{"formula": "UPd2Si2", "sg": "I4/mmm, no. 139", "xc": "HSE12", "maximum atom-resolved spin moment [μ_B]": 2.545, "measured": "ordered moment = 1.96 μB (powder, for U, 4.2 K, neutron diffraction)"}